First-principles data

- alpha-molybdenum(IV) telluride, -1.5% uniaxial strain along [0001]: r2SCAN+rVV10 theoretical E_g (direct) 1.059 eV; vs observed: MoTe2 (P63/mmc): smallest direct gap 1.06 eV (roughly, as the A exciton's energy, at an unstated temperature, by spectroscopic ellipsometry, on exfoliated multilayer flakes)
- HfMo2Se5Te [Cm, no. 8]: r2SCAN+rVV10 average Mo-site bond length (6 nearest neighbors) 2.625 Å
- Rb2N3I [P4/mbm, no. 127]: PET-MAD-S 1.6 (machine-learned potential) E_form -0.78 eV per atom
- ZrW2SSe5 [P3m1]: r2SCAN+rVV10 mean atomic volume 21.6 Å^3/atom
- Na7BiO6 [R3, no. 146]: GGA-PBEsol compression modulus 59 GPa
- Al2CS [P-4m2]: r²SCAN mean atomic volume 15.2 Å^3/atom
- Mg2ZnCdO4 [I-4, no. 82]: HSE theoretical E_g (direct) 3.124 eV
- NiRhAl2 [R3m]: r²SCAN mean atomic volume 13.5 Å^3/atom